Simulation summary

crystal	space group	system	functional	remark	result	measured
Sr4CuAuAs2	I4mm	-	SevenNet-l3i5 (machine-learned potential)	-	G_VRH 13.69 GPa; Young's modulus (Voigt–Reuss–Hill average) 36.38 GPa; frequency of the highest optical mode at Γ in the computed cell 162.8 cm-1; total energy minus that of the P4/mmm configuration in which 100% of pairs are unlike -6.041 meV per atom; Voigt-Reuss-Hill Poisson ratio ν_VRH 0.329; speed of sound (longitudinal, polycrystalline) 3.103 km/s	-
MgPb2Hg2Te5	Imm2	-	r²SCAN	-	V/N 39.8 Å³ per atom	-
Ni6Ga2In	C2/m	on the lattice of Ni6Ga2Al	r2SCAN+rVV10	-	computed band-gap energy 0.00 eV	-
V2Co	I4/mcm	-	r²SCAN	-	near-Fermi-level density of states (DOS, window half-width ≈ 0.2 eV) 1.083 states/eV per atom; G_VRH 64.96 GPa; Young's modulus (Voigt–Reuss–Hill average) 177.5 GPa; c11 319.4 GPa; c12 197.5 GPa; c13 142.7 GPa	-
NaLaCu2I6	R-3	-	vdW-DF-C09	doubtful: it relaxed to a cell whose proportions differ from the given one's by over 8%	E_f -1.26 eV atom⁻¹	-
K2CdGe	Cmcm	-	GGA-PBEsol	-	E_f -0.13 eV atom⁻¹	-
1T-platinum ditelluride	-	(0001) in-plane biaxial strain of +2%, no out-of-plane cell relaxation	LDA	-	near-Fermi-level density of states (DOS, window half-width ≈ 0.2 eV) 0.428 states/eV per atom; avg. Fermi velocity vF 5.326 10⁵ m/s; strain energy 13.05 meV per atom; average in-plane stress (tensile positive) 4.225 GPa	-
SrZn3Ga	I4mm	under biaxial strain of -0.75% in the (110) plane	r²SCAN	-	length of lattice vector a 4.350 Å; cell parameter along the c axis 10.53 Å; density 5.895 g/cm^3; mean nearest-neighbour (NN) spacing 2.707 Å; shortest Ga–X distance (X in the first shell) 2.553 Å; maximum first-shell Ga–neighbour separation r_max 2.560 Å	-
CdBH5	C2/c	lattice fixed to that of ZnBH5	HSE06+BSE	-	exciton binding energy (lowest direct state) 0.582 eV; refractive index at 589 nm including excitonic effects 2.138	-
PdGeF6	R-3m	-	GGA-PBEsol	-	density 3.888 g/cm^3; mean nearest-neighbour (NN) spacing 1.968 Å; cell parameter along the c axis 6.010 Å	-
Zn2PAs3	Cmc2_1	-	LDA	doubtful: it includes the strain energy of another functional's geometry	E_f -0.03 eV atom⁻¹	-
RhCu4Al5	C2/m	+3% biaxial strain in the (010) plane	HSE	-	near-Fermi-level density of states (DOS, window half-width ≈ 0.2 eV) 0.237 states/eV per atom; strain energy 18.55 meV per atom; average in-plane stress (tensile positive) 6.287 GPa	-
MgHfRh4Zn2	P4/mmm	100% unlike-species pairs, P4/mmm ordering	r²SCAN	-	near-Fermi-level density of states (DOS, window half-width ≈ 0.4 eV) 0.360 states/eV per atom	-
ZrSe2O6	P-3m1	-	r²SCAN	-	electron effective mass 1.00 m_e	-
Cs2PbCl4	C2/m	-	PET-OMat-S (machine-learned potential)	-	V/N 37.4 Å³ per atom	-
Ni3Pd	I4/mmm	-	GGA-PBEsol	-	frequency of the lowest Γ-point optical mode (negative values denote imaginary frequencies) 124.6 cm-1	-
Ni2AuCuIn8	P422	-	PET-OMat-S (machine-learned potential)	-	B0 68 GPa	-
PdAgCuSe4	Imma	-	GGA-PBEsol	-	V/N 20.9 Å³ per atom	-
C8H4N2	P2_1/c	1 GPa	SCC-DFTB+LJ (tight binding)	-	computed Eg^dir 3.996 eV	-
CaGa2Sb	P4/mmm	-	HSE	-	near-Fermi-level density of states (DOS, window half-width ≈ 0.2 eV) 0.377 states/eV per atom	-
Pd4Te3SeI8	Cm	-	MACE-MPA-0+D3(BJ) (machine-learned potential)	-	V/N 29.3 Å³ per atom	-
CuTlS2	P-4m2	-	WC	-	B0 64 GPa	-
Pd3Al	Pm-3m	-	r²SCAN	-	V/N 14.5 Å³ per atom	-
BaPdS2	Cmcm	-	PBE0	-	computed band-gap energy 2.15 eV	-
K3Ag3As2	R-3m	-	r²SCAN	-	length of lattice vector a 5.977 Å; cell parameter along the c axis 21.44 Å; density 4.435 g/cm^3; mean nearest-neighbour (NN) spacing 2.899 Å	a = 5.99, c = 21.35 Å (diffraction)
Pb2WTiO6	C2/m	-	PET-OMat-S (machine-learned potential)	-	V/N 13.2 Å³ per atom	-
Y6Ag4AlGa	C2/m	under biaxial strain of +1.6% in the (010) plane	r²SCAN	-	V/N 24.1 Å³ per atom	-
RuNi3Cu3Al	R3m	-	GGA-PBEsol	-	near-Fermi-level density of states (DOS, window half-width ≈ 0.2 eV) 0.921 states/eV per atom	-
Ti4PtNiAl6	Imm2	-	r²SCAN	-	length of lattice vector a 3.886 Å; cell parameter along the b axis 3.907 Å; cell parameter along the c axis 23.79 Å; density 5.582 g/cm^3; mean nearest-neighbour (NN) spacing 2.720 Å	-
Mg2SnSiN4	I-4	-	PBEsol+D3(BJ)	doubtful: it includes the strain energy of another functional's geometry	relative energy E_rel (reference: I-42m ordering) -23.99 meV per atom	-
BaGa2B2Se7	R32	-	r²SCAN	-	computed band-gap energy 1.53 eV	-
CrFe5Pd2	I4/mmm	-	GGA-PBEsol	doubtful	B0 174 GPa	-